Simulation summary

crystal & space group & system & method & remark & result & experimental value \\
\hline
K3NaCaC3N6 & R-3m & temperature: 300 & Boltzmann equation in PET-MAD, on a structure that the potential relaxed and DFT didn't & - & directionally averaged lattice contribution to the thermal conductivity at 300 K (MLFF + BTE) 1.22 W/m·K; highest principal lattice thermal conductivity at 300 K from the Peierls–Boltzmann equation with a machine-learned force field 1.26 W/m·K; Boltzmann-transport lattice thermal conductivity κl along the poorest-conducting direction at 300 K from a machine-learned force field 1.15 W/m·K; ratio of κL along the most conductive direction to that along the least conductive at 300 K (Boltzmann transport, ML interatomic potential) 1.10; directionally averaged lattice thermal conductivity κL of the isotopically pure crystal at 300 K from the phonon BTE with an ML potential 1.22 W/m·K; phonon ⟨Γ/ω⟩ at 300 K (MLIP, BTE) 6.49 % & - \\
KBeP & No. 194 & temperature: 300 & Boltzmann equation in PET-MAD, on a structure that the potential relaxed and DFT didn't & - & directionally averaged lattice contribution to the thermal conductivity at 300 K (MLFF + BTE) 15.77 W/m·K; highest principal lattice thermal conductivity at 300 K from the Peierls–Boltzmann equation with a machine-learned force field 20.74 W/m·K; Boltzmann-transport lattice thermal conductivity κl along the poorest-conducting direction at 300 K from a machine-learned force field 5.84 W/m·K; ratio of κL along the most conductive direction to that along the least conductive at 300 K (Boltzmann transport, ML interatomic potential) 3.55; directionally averaged lattice thermal conductivity κL of the isotopically pure crystal at 300 K from the phonon BTE with an ML potential 16.01 W/m·K; phonon ⟨Γ/ω⟩ at 300 K (MLIP, BTE) 0.70 % & - \\
YScTe2Se2 & No. 14 & temperature: 300 & Boltzmann equation in PET-MAD, on a structure that the potential relaxed and DFT didn't & - & directionally averaged lattice contribution to the thermal conductivity at 300 K (MLFF + BTE) 0.63 W/m·K; highest principal lattice thermal conductivity at 300 K from the Peierls–Boltzmann equation with a machine-learned force field 0.77 W/m·K; Boltzmann-transport lattice thermal conductivity κl along the poorest-conducting direction at 300 K from a machine-learned force field 0.42 W/m·K; ratio of κL along the most conductive direction to that along the least conductive at 300 K (Boltzmann transport, ML interatomic potential) 1.85; directionally averaged lattice thermal conductivity κL of the isotopically pure crystal at 300 K from the phonon BTE with an ML potential 0.63 W/m·K; phonon ⟨Γ/ω⟩ at 300 K (MLIP, BTE) 7.12 % & - \\
LiAl2AsS2 & I-4 & temperature: 300 & Boltzmann equation in PET-MAD, on a structure that the potential relaxed and DFT didn't & - & directionally averaged lattice contribution to the thermal conductivity at 300 K (MLFF + BTE) 17.22 W/m·K; highest principal lattice thermal conductivity at 300 K from the Peierls–Boltzmann equation with a machine-learned force field 17.40 W/m·K; Boltzmann-transport lattice thermal conductivity κl along the poorest-conducting direction at 300 K from a machine-learned force field 17.13 W/m·K; ratio of κL along the most conductive direction to that along the least conductive at 300 K (Boltzmann transport, ML interatomic potential) 1.02; directionally averaged lattice thermal conductivity κL of the isotopically pure crystal at 300 K from the phonon BTE with an ML potential 17.31 W/m·K; phonon ⟨Γ/ω⟩ at 300 K (MLIP, BTE) 0.64 % & - \\
Sn2Mo3O8 & P63mc & temperature: 300 & Boltzmann equation in PET-MAD, on a structure that the potential relaxed and DFT didn't & - & directionally averaged lattice contribution to the thermal conductivity at 300 K (MLFF + BTE) 5.48 W/m·K; directionally averaged lattice thermal conductivity κL of the isotopically pure crystal at 300 K from the phonon BTE with an ML potential 5.68 W/m·K; phonon ⟨Γ/ω⟩ at 300 K (MLIP, BTE) 1.56 %; relative coherence contribution to the lattice thermal conductivity at 300 K (BTE, machine-learned potential) 4.52 %; 4ph share of the total scattering rate of heat-carrying phonons at 300 K (phonon BTE with an ML potential) 4.3 %; Λ at κ_cum/κL = 0.5 (MLP-based phonon BTE, 300 K) 43.3 nm & - \\
CuSiO3 & No. 51 & temperature: 300 & Boltzmann equation in PET-MAD, on a structure that the potential relaxed and DFT didn't & - & directionally averaged lattice contribution to the thermal conductivity at 300 K (MLFF + BTE) 7.52 W/m·K; directionally averaged lattice thermal conductivity κL of the isotopically pure crystal at 300 K from the phonon BTE with an ML potential 7.56 W/m·K; relative coherence contribution to the lattice thermal conductivity at 300 K (BTE, machine-learned potential) 3.65 %; 4ph share of the total scattering rate of heat-carrying phonons at 300 K (phonon BTE with an ML potential) 11.9 %; Λ at κ_cum/κL = 0.5 (MLP-based phonon BTE, 300 K) 10.9 nm & - \\
CaV2O5 & No. 59 & temperature: 300 & Boltzmann equation in PET-OMat, on a structure that the potential relaxed and DFT didn't & - & directionally averaged lattice contribution to the thermal conductivity at 300 K (MLFF + BTE) 3.89 W/m·K; highest principal lattice thermal conductivity at 300 K from the Peierls–Boltzmann equation with a machine-learned force field 4.99 W/m·K; Boltzmann-transport lattice thermal conductivity κl along the poorest-conducting direction at 300 K from a machine-learned force field 2.64 W/m·K; ratio of κL along the most conductive direction to that along the least conductive at 300 K (Boltzmann transport, ML interatomic potential) 1.89; directionally averaged lattice thermal conductivity κL of the isotopically pure crystal at 300 K from the phonon BTE with an ML potential 3.91 W/m·K; phonon ⟨Γ/ω⟩ at 300 K (MLIP, BTE) 2.42 % & - \\
Sc2Si2O7 & C2/m & temperature: 300 & Boltzmann equation in PET-MAD, on a structure that the potential relaxed and DFT didn't & - & directionally averaged lattice contribution to the thermal conductivity at 300 K (MLFF + BTE) 10.41 W/m·K; highest principal lattice thermal conductivity at 300 K from the Peierls–Boltzmann equation with a machine-learned force field 11.23 W/m·K; Boltzmann-transport lattice thermal conductivity κl along the poorest-conducting direction at 300 K from a machine-learned force field 9.38 W/m·K; ratio of κL along the most conductive direction to that along the least conductive at 300 K (Boltzmann transport, ML interatomic potential) 1.20; directionally averaged lattice thermal conductivity κL of the isotopically pure crystal at 300 K from the phonon BTE with an ML potential 10.43 W/m·K; phonon ⟨Γ/ω⟩ at 300 K (MLIP, BTE) 1.80 % & thermal conductivity 9.3 W/(m K) (polycrystal, 295 K, steady-state thermoreflectance) \\
ZnS & No. 216 & temperature: 300 & Boltzmann equation in PET-MAD, on a structure that the potential relaxed and DFT didn't & - & directionally averaged lattice contribution to the thermal conductivity at 300 K (MLFF + BTE) 43.98 W/m·K; highest principal lattice thermal conductivity at 300 K from the Peierls–Boltzmann equation with a machine-learned force field 43.98 W/m·K; Boltzmann-transport lattice thermal conductivity κl along the poorest-conducting direction at 300 K from a machine-learned force field 43.98 W/m·K; ratio of κL along the most conductive direction to that along the least conductive at 300 K (Boltzmann transport, ML interatomic potential) 1.00; directionally averaged lattice thermal conductivity κL of the isotopically pure crystal at 300 K from the phonon BTE with an ML potential 50.24 W/m·K; phonon ⟨Γ/ω⟩ at 300 K (MLIP, BTE) 1.86 % & thermal conductivity 0.26 W/(cm K) (zincblende, 300 K) \\
ZrNiGe & No. 216 & temperature: 300 & Boltzmann equation in PET-MAD, on a structure that the potential relaxed and DFT didn't & - & directionally averaged lattice contribution to the thermal conductivity at 300 K (MLFF + BTE) 15.06 W/m·K; highest principal lattice thermal conductivity at 300 K from the Peierls–Boltzmann equation with a machine-learned force field 15.06 W/m·K; Boltzmann-transport lattice thermal conductivity κl along the poorest-conducting direction at 300 K from a machine-learned force field 15.06 W/m·K; ratio of κL along the most conductive direction to that along the least conductive at 300 K (Boltzmann transport, ML interatomic potential) 1.00; directionally averaged lattice thermal conductivity κL of the isotopically pure crystal at 300 K from the phonon BTE with an ML potential 16.62 W/m·K; phonon ⟨Γ/ω⟩ at 300 K (MLIP, BTE) 0.84 % & - \\
ThOTe & No. 129 & temperature: 300 & Boltzmann equation in PET-MAD, on a structure that the potential relaxed and DFT didn't & - & directionally averaged lattice contribution to the thermal conductivity at 300 K (MLFF + BTE) 6.44 W/m·K; highest principal lattice thermal conductivity at 300 K from the Peierls–Boltzmann equation with a machine-learned force field 8.51 W/m·K; Boltzmann-transport lattice thermal conductivity κl along the poorest-conducting direction at 300 K from a machine-learned force field 2.31 W/m·K; ratio of κL along the most conductive direction to that along the least conductive at 300 K (Boltzmann transport, ML interatomic potential) 3.69; directionally averaged lattice thermal conductivity κL of the isotopically pure crystal at 300 K from the phonon BTE with an ML potential 6.70 W/m·K; phonon ⟨Γ/ω⟩ at 300 K (MLIP, BTE) 1.04 % & - \\
LuAgMg4S6 & No. 70 & temperature: 300 & Boltzmann equation in PET-MAD, on a structure that the potential relaxed and DFT didn't & - & directionally averaged lattice contribution to the thermal conductivity at 300 K (MLFF + BTE) 1.49 W/m·K; highest principal lattice thermal conductivity at 300 K from the Peierls–Boltzmann equation with a machine-learned force field 1.68 W/m·K; Boltzmann-transport lattice thermal conductivity κl along the poorest-conducting direction at 300 K from a machine-learned force field 1.20 W/m·K; ratio of κL along the most conductive direction to that along the least conductive at 300 K (Boltzmann transport, ML interatomic potential) 1.39; directionally averaged lattice thermal conductivity κL of the isotopically pure crystal at 300 K from the phonon BTE with an ML potential 1.50 W/m·K; phonon ⟨Γ/ω⟩ at 300 K (MLIP, BTE) 4.70 % & - \\
HfS3 & P21/m & temperature: 300 & Boltzmann equation in PET-MAD, on a structure that the potential relaxed and DFT didn't & - & directionally averaged lattice contribution to the thermal conductivity at 300 K (MLFF + BTE) 10.47 W/m·K; highest principal lattice thermal conductivity at 300 K from the Peierls–Boltzmann equation with a machine-learned force field 21.50 W/m·K; Boltzmann-transport lattice thermal conductivity κl along the poorest-conducting direction at 300 K from a machine-learned force field 0.72 W/m·K; ratio of κL along the most conductive direction to that along the least conductive at 300 K (Boltzmann transport, ML interatomic potential) 29.73; directionally averaged lattice thermal conductivity κL of the isotopically pure crystal at 300 K from the phonon BTE with an ML potential 10.56 W/m·K; phonon ⟨Γ/ω⟩ at 300 K (MLIP, BTE) 1.30 % & - \\
La4Se2O7 & No. 2 & temperature: 300 & Boltzmann equation in PET-MAD, on a structure that the potential relaxed and DFT didn't & - & directionally averaged lattice contribution to the thermal conductivity at 300 K (MLFF + BTE) 1.20 W/m·K; highest principal lattice thermal conductivity at 300 K from the Peierls–Boltzmann equation with a machine-learned force field 1.52 W/m·K; Boltzmann-transport lattice thermal conductivity κl along the poorest-conducting direction at 300 K from a machine-learned force field 0.75 W/m·K; ratio of κL along the most conductive direction to that along the least conductive at 300 K (Boltzmann transport, ML interatomic potential) 2.03; directionally averaged lattice thermal conductivity κL of the isotopically pure crystal at 300 K from the phonon BTE with an ML potential 1.20 W/m·K; phonon ⟨Γ/ω⟩ at 300 K (MLIP, BTE) 5.26 % & - \\
NiGeO3 & No. 62 & temperature: 300 & Boltzmann equation in PET-OMat, on a structure that the potential relaxed and DFT didn't & - & directionally averaged lattice contribution to the thermal conductivity at 300 K (MLFF + BTE) 15.96 W/m·K; highest principal lattice thermal conductivity at 300 K from the Peierls–Boltzmann equation with a machine-learned force field 25.68 W/m·K; Boltzmann-transport lattice thermal conductivity κl along the poorest-conducting direction at 300 K from a machine-learned force field 8.08 W/m·K; ratio of κL along the most conductive direction to that along the least conductive at 300 K (Boltzmann transport, ML interatomic potential) 3.18; directionally averaged lattice thermal conductivity κL of the isotopically pure crystal at 300 K from the phonon BTE with an ML potential 16.40 W/m·K; phonon ⟨Γ/ω⟩ at 300 K (MLIP, BTE) 1.29 % & - \\
HgCo2O4 & No. 227 & temperature: 300, grain: 50 & Boltzmann equation in PET-MAD, on a structure that the potential relaxed and DFT didn't & - & directionally averaged lattice contribution to the thermal conductivity at 300 K (MLFF + BTE) 6.60 W/m·K; highest principal lattice thermal conductivity at 300 K from the Peierls–Boltzmann equation with a machine-learned force field 6.60 W/m·K; Boltzmann-transport lattice thermal conductivity κl along the poorest-conducting direction at 300 K from a machine-learned force field 6.60 W/m·K; ratio of κL along the most conductive direction to that along the least conductive at 300 K (Boltzmann transport, ML interatomic potential) 1.00; directionally averaged lattice thermal conductivity κL of the isotopically pure crystal at 300 K from the phonon BTE with an ML potential 6.61 W/m·K; phonon ⟨Γ/ω⟩ at 300 K (MLIP, BTE) 2.36 % & - \\
ordered PtSe0.5S0.5 & No. 115 & temperature: 300 & Boltzmann equation in PET-MAD, on a structure that the potential relaxed and DFT didn't & - & directionally averaged lattice contribution to the thermal conductivity at 300 K (MLFF + BTE) 46.94 W/m·K; highest principal lattice thermal conductivity at 300 K from the Peierls–Boltzmann equation with a machine-learned force field 50.82 W/m·K; Boltzmann-transport lattice thermal conductivity κl along the poorest-conducting direction at 300 K from a machine-learned force field 39.20 W/m·K; ratio of κL along the most conductive direction to that along the least conductive at 300 K (Boltzmann transport, ML interatomic potential) 1.30; directionally averaged lattice thermal conductivity κL of the isotopically pure crystal at 300 K from the phonon BTE with an ML potential 47.97 W/m·K; phonon ⟨Γ/ω⟩ at 300 K (MLIP, BTE) 0.31 % & - \\
B-Nb2O5 & - & temperature: 300 & Boltzmann equation in PET-MAD, on a structure that the potential relaxed and DFT didn't & - & directionally averaged lattice contribution to the thermal conductivity at 300 K (MLFF + BTE) 5.23 W/m·K; highest principal lattice thermal conductivity at 300 K from the Peierls–Boltzmann equation with a machine-learned force field 6.33 W/m·K; Boltzmann-transport lattice thermal conductivity κl along the poorest-conducting direction at 300 K from a machine-learned force field 4.65 W/m·K; ratio of κL along the most conductive direction to that along the least conductive at 300 K (Boltzmann transport, ML interatomic potential) 1.36; directionally averaged lattice thermal conductivity κL of the isotopically pure crystal at 300 K from the phonon BTE with an ML potential 5.24 W/m·K; phonon ⟨Γ/ω⟩ at 300 K (MLIP, BTE) 2.60 % & Nb2O5 (amorphous): thermal conductivity 1.1 W/(m K) (film, 298 K, after heating to 500 C, picosecond thermoreflectance) \\
MoGeAs & No. 12 & temperature: 300 & Boltzmann equation in PET-MAD, on a structure that the potential relaxed and DFT didn't & without scattering by electrons; metallic, and in good metals electrons carry most of the heat; the lattice part leaves out scattering by electrons, so may be too high & directionally averaged lattice contribution to the thermal conductivity at 300 K (MLFF + BTE) 11.79 W/m·K; highest principal lattice thermal conductivity at 300 K from the Peierls–Boltzmann equation with a machine-learned force field 12.48 W/m·K; Boltzmann-transport lattice thermal conductivity κl along the poorest-conducting direction at 300 K from a machine-learned force field 10.51 W/m·K; ratio of κL along the most conductive direction to that along the least conductive at 300 K (Boltzmann transport, ML interatomic potential) 1.19; directionally averaged lattice thermal conductivity κL of the isotopically pure crystal at 300 K from the phonon BTE with an ML potential 12.49 W/m·K; BTE-calculated a-axis lattice thermal conductivity κL at T = 300 K using a machine learning potential (MLP) 11.84 W/m·K & - \\
Ni2O3 & No. 12 & temperature: 300 & Boltzmann equation in PET-OMat, on a structure that the potential relaxed and DFT didn't & without scattering by spins & directionally averaged lattice contribution to the thermal conductivity at 300 K (MLFF + BTE) 10.64 W/m·K; highest principal lattice thermal conductivity at 300 K from the Peierls–Boltzmann equation with a machine-learned force field 17.94 W/m·K; Boltzmann-transport lattice thermal conductivity κl along the poorest-conducting direction at 300 K from a machine-learned force field 4.26 W/m·K; ratio of κL along the most conductive direction to that along the least conductive at 300 K (Boltzmann transport, ML interatomic potential) 4.21; directionally averaged lattice thermal conductivity κL of the isotopically pure crystal at 300 K from the phonon BTE with an ML potential 10.83 W/m·K; BTE-calculated a-axis lattice thermal conductivity κL at T = 300 K using a machine learning potential (MLP) 7.20 W/m·K & - \\
FeGeO4H & No. 6 & temperature: 300, grain: 20 & Boltzmann equation in PET-OMat, on a structure that the potential relaxed and DFT didn't & - & directionally averaged lattice contribution to the thermal conductivity at 300 K (MLFF + BTE) 15.03 W/m·K; highest principal lattice thermal conductivity at 300 K from the Peierls–Boltzmann equation with a machine-learned force field 21.67 W/m·K; Boltzmann-transport lattice thermal conductivity κl along the poorest-conducting direction at 300 K from a machine-learned force field 10.41 W/m·K; ratio of κL along the most conductive direction to that along the least conductive at 300 K (Boltzmann transport, ML interatomic potential) 2.08; directionally averaged lattice thermal conductivity κL of the isotopically pure crystal at 300 K from the phonon BTE with an ML potential 15.30 W/m·K; phonon ⟨Γ/ω⟩ at 300 K (MLIP, BTE) 1.46 % & - \\
ordered K1.5Na0.5HfO3 & No. 12 & temperature: 300 & Boltzmann equation in PET-MAD, on a structure that the potential relaxed and DFT didn't & - & directionally averaged lattice contribution to the thermal conductivity at 300 K (MLFF + BTE) 4.84 W/m·K; highest principal lattice thermal conductivity at 300 K from the Peierls–Boltzmann equation with a machine-learned force field 5.63 W/m·K; Boltzmann-transport lattice thermal conductivity κl along the poorest-conducting direction at 300 K from a machine-learned force field 4.03 W/m·K; ratio of κL along the most conductive direction to that along the least conductive at 300 K (Boltzmann transport, ML interatomic potential) 1.40; directionally averaged lattice thermal conductivity κL of the isotopically pure crystal at 300 K from the phonon BTE with an ML potential 4.86 W/m·K; phonon ⟨Γ/ω⟩ at 300 K (MLIP, BTE) 2.03 % & - \\
FeAl(BO3)2 & No. 148 & temperature: 300, grain: 20 & Boltzmann equation in PET-OMat, on a structure that the potential relaxed and DFT didn't & without scattering by spins & directionally averaged lattice contribution to the thermal conductivity at 300 K (MLFF + BTE) 18.66 W/m·K; highest principal lattice thermal conductivity at 300 K from the Peierls–Boltzmann equation with a machine-learned force field 19.15 W/m·K; Boltzmann-transport lattice thermal conductivity κl along the poorest-conducting direction at 300 K from a machine-learned force field 17.69 W/m·K; ratio of κL along the most conductive direction to that along the least conductive at 300 K (Boltzmann transport, ML interatomic potential) 1.08; directionally averaged lattice thermal conductivity κL of the isotopically pure crystal at 300 K from the phonon BTE with an ML potential 18.90 W/m·K; BTE-calculated a-axis lattice thermal conductivity κL at T = 300 K using a machine learning potential (MLP) 19.15 W/m·K & - \\
Ga3AsTe3 & No. 38 & temperature: 300 & Boltzmann equation in PET-MAD, on a structure that the potential relaxed and DFT didn't & - & directionally averaged lattice contribution to the thermal conductivity at 300 K (MLFF + BTE) 2.52 W/m·K; highest principal lattice thermal conductivity at 300 K from the Peierls–Boltzmann equation with a machine-learned force field 4.23 W/m·K; Boltzmann-transport lattice thermal conductivity κl along the poorest-conducting direction at 300 K from a machine-learned force field 1.37 W/m·K; ratio of κL along the most conductive direction to that along the least conductive at 300 K (Boltzmann transport, ML interatomic potential) 3.08; directionally averaged lattice thermal conductivity κL of the isotopically pure crystal at 300 K from the phonon BTE with an ML potential 2.55 W/m·K; phonon ⟨Γ/ω⟩ at 300 K (MLIP, BTE) 1.70 % & - \\